First-principles data

formula, symmetry, system, functional, remark, result, expt.
BiCuOSe, P4/nmm, -2% isotropic strain within the (110) plane, LDA, doubtful: the gap is so narrow that the bands may be inverted, hole mass (harmonic mean over directions) 0.391 m_e, "BiCuOSe (P4/nmm): hole mass = 0.8 m_e (polycrystal, 298 K, density-of-states, undoped, single parabolic band analysis with acoustic phonon scattering, Seebeck and carrier concentration)"
Cl3CoCs, P63/mmc, magnetic ordering: ferromagnetic, AM05, -, magnetic moment 0.6 μB/atom, -
CaCuP, P63/mmc, +0.5% isotropic strain within the (0001) plane, r2SCAN, -, strain normal to the (0001) plane -0.353 %, -
CrLaO4Sr, P212121, -, r2SCAN, -, largest spin moment on one atom 2.760 μB, "CrLaO4Sr (tetragonal K2NiF4-type layered perovskite, I4/mmm): ordered moment = 2.25 μB (single crystal, for Cr, 4 K, single-crystal neutron diffraction)"